Simulation summary

Task: estimate the DFT (r2SCAN) result for Cs2AgBiCl6 (cesium silver bismuth chloride) (P4/mmm, No. 123).
Answer: electronic permittivity by r2SCAN 3.98

Task: estimate the DFT (r2SCAN) result for pyrite-type MgTe2 (Pa-3, No. 205).
Answer: electronic permittivity by r2SCAN 8.77

Q: What does DFT (r2SCAN) give for Li4SbS2Br3 (P21/m, No. 11)?
A: The electronic permittivity by r2SCAN is 4.94.

Task: estimate the DFT (r2SCAN) result for Cu8B24S13 (P1, No. 1).
Answer: electronic permittivity by r2SCAN 7.11

Q: What does DFT (r2SCAN) give for Sr3Sc2O5Cl2 (I4/mmm, No. 139)?
A: The electronic permittivity by r2SCAN is 3.65.

Q: What does DFT (r2SCAN) give for MgIn2Se4 (magnesium indium selenide) (R-3m, No. 166)?
A: The electronic permittivity by r2SCAN is 6.33.

Q: What does DFT (r2SCAN) give for CsInBr4 (cesium indium bromide) (I-4, No. 82)?
A: The electronic permittivity by r2SCAN is 3.18.

Task: estimate the DFT (r2SCAN) result for RbAu3S2 (rubidium gold sulfide) (P-3m1, No. 164).
Answer: electronic permittivity by r2SCAN 5.94

Q: What does DFT (r2SCAN) give for MgH2SO4F2 (P21/c)?
A: The electronic permittivity by r2SCAN is 2.03.

Q: What does DFT (r2SCAN) give for LiCdI3 (P-3m1)?
A: The electronic permittivity by r2SCAN is 4.29.

Q: What does DFT (r2SCAN) give for Ba3AsAt3 (Pmmm, No. 47)?
A: The electronic permittivity by r2SCAN is 4.81.

Q: What does DFT (r2SCAN) give for InSBr (Pmn21)?
A: The electronic permittivity by r2SCAN is 4.23.

Task: estimate the DFT (r2SCAN) result for Tl4CdI6 (thallium cadmium iodide) (P4/mnc, No. 128).
Answer: electronic permittivity by r2SCAN 6.11

Task: estimate the DFT (r2SCAN) result for LiLaTiO4 (lithium lanthanum titanium oxide) (Ama2, No. 40).
Answer: electronic permittivity by r2SCAN 3.92

Q: What does DFT (r2SCAN) give for Ca3Sc2Si3O12 (Ia-3d)?
A: The electronic permittivity by r2SCAN is 3.33.

Task: estimate the DFT (r2SCAN) result for Cs2ThCl6 (cesium thorium chloride) (P-3m1, No. 164).
Answer: electronic permittivity by r2SCAN 2.73

In the lab, TlInS2 (C2/c) shows an electronic permittivity of 6.55 (in the basal plane, 300 K, Wemple-DiDomenico fit to the visible and near-infrared index).
Q: What does DFT (r2SCAN) give for TlSe-type TlInS2?
A: The electronic permittivity by r2SCAN is 7.15.

Task: estimate the DFT (r2SCAN) result for Cs2GeI4 (Fmm2, No. 42).
Answer: electronic permittivity by r2SCAN 5.63

Q: What does DFT (r2SCAN) give for AgMnO4 (silver manganese oxide) (Cmcm, No. 63)?
A: The electronic permittivity by r2SCAN is 9.58.

Task: estimate the DFT (r2SCAN) result for SrCaO2 (I41/amd).
Answer: electronic permittivity by r2SCAN 3.53

Task: estimate the DFT (r2SCAN) result for LaOF (P-62m, No. 189).
Answer: electronic permittivity by r2SCAN 3.80

Task: estimate the DFT (r2SCAN) result for vacancy-ordered double perovskite Cs2PdBr6 (Fm-3m).
Answer: electronic permittivity by r2SCAN 4.09

Q: What does DFT (r2SCAN) give for RbLiWO4 (Cc)?
A: The electronic permittivity by r2SCAN is 2.42.

Q: What does DFT (r2SCAN) give for Na2Tl4SCl4 (P4/mnc, No. 128)?
A: The electronic permittivity by r2SCAN is 5.34.

Q: What does DFT (r2SCAN) give for Rb2CuRhCl6 (rubidium copper rhodium chloride) (Fm-3m, No. 225)?
A: The electronic permittivity by r2SCAN is 8.09.

Q: What does DFT (r2SCAN) give for NaMgCl3 (sodium magnesium chloride) (R-3, No. 148)?
A: The electronic permittivity by r2SCAN is 2.61.

Task: estimate the DFT (r2SCAN) result for KVO(SO4)2 (P212121, No. 19).
Answer: electronic permittivity by r2SCAN 3.06

Task: estimate the DFT (r2SCAN) result for tetragonal CsAuCl3 perovskite.
Answer: electronic permittivity by r2SCAN 6.16

As measured, Y2O3 (Ia-3) has an electronic permittivity of 3.64.
Task: estimate the DFT (r2SCAN) result for monoclinic Y2O3.
Answer: electronic permittivity by r2SCAN 4.03

Task: estimate the DFT (r2SCAN) result for HfZrO4 (P-4m2).
Answer: electronic permittivity by r2SCAN 4.90

Q: What does DFT (r2SCAN) give for AgBS3 (Cc, No. 9)?
A: The electronic permittivity by r2SCAN is 6.35.

Task: estimate the DFT (r2SCAN) result for Sr3Ca3P4 (strontium calcium phosphide) (P3m1, No. 156).
Answer: electronic permittivity by r2SCAN 6.04